DFT results

Ba2Ag2Sn, (010)-oriented slab, ≈13-Å-thick layer, indices in the ordered crystal's lattice basis by HSE12 -> calculated bandgap energy 0.00 eV
barium orthosilicate (Ba2SiO4) (P21/m), (010) facet, d_slab = 8.5 Å by HSE12s -> calculated direct gap E_g,dir 4.842 eV
In5P3As2(100) (C2), d_slab = 9.4 Å by HSE06 hybrid DFT -> calculated bandgap energy 1.42 eV; vs experiment: In5P3As2 (alloy, F-43m): band gap = 0.93 eV (film, 4 K, photoluminescence)
Ag2In2Se3Te (C2), As substituting for Te, 1 in 4 by r²SCAN+rVV10 -> energy of substitution 1.17 eV
B-Ta2O5 (C2/c), Ir substituting for Ta, 1 in 8 by HSE06 hybrid DFT -> calculated maximum gap around the Fermi energy 1.755 eV, calculated HOMO-LUMO energy gap ΔE_HL 1.755 eV, net spin magnetic moment per cell 2 μB; vs experiment: Ta2O5 (phase not stated): band gap = 4.0 eV (n-type)
Cu2P, (111)-oriented slab, approximately 12 Å thick, with Ir on the outermost Cu sites by HSE06 hybrid DFT -> WF 5.17 eV
IrRh2CoO8 (Cmmm), neutral Rh vacancy, 24-atom cell, from the pure elements by DFT (PBEsol) -> energy of formation 4.41 eV
Fe3Ge2(10-11) (R-3m), d_slab = 4.2 Å by DFT (PBEsol) -> WF 4.73 eV